DFT results

r²SCANh run on BaHo2ZnO5 (Pnma) finished: total (electronic + ionic) dielectric constant = 18; vs measured: static permittivity = 17.2 (ceramic, at 9.8 GHz)
B3LYP run on Ca2ZnSi2O7 (P-421m) finished: total (electronic + ionic) dielectric constant = 12; vs measured: static permittivity = 11 (polycrystal, microwave measurement)
HSEsol run on BaGd2ZnO5 (Pnma) finished: total (electronic + ionic) dielectric constant = 21; vs measured: static permittivity = 17.2 (ceramic, at 9.8 GHz)
r2SCAN run on zinc-blende aluminum antimonide finished: total (electronic + ionic) dielectric constant = 12; vs measured: static permittivity = 11 (zincblende)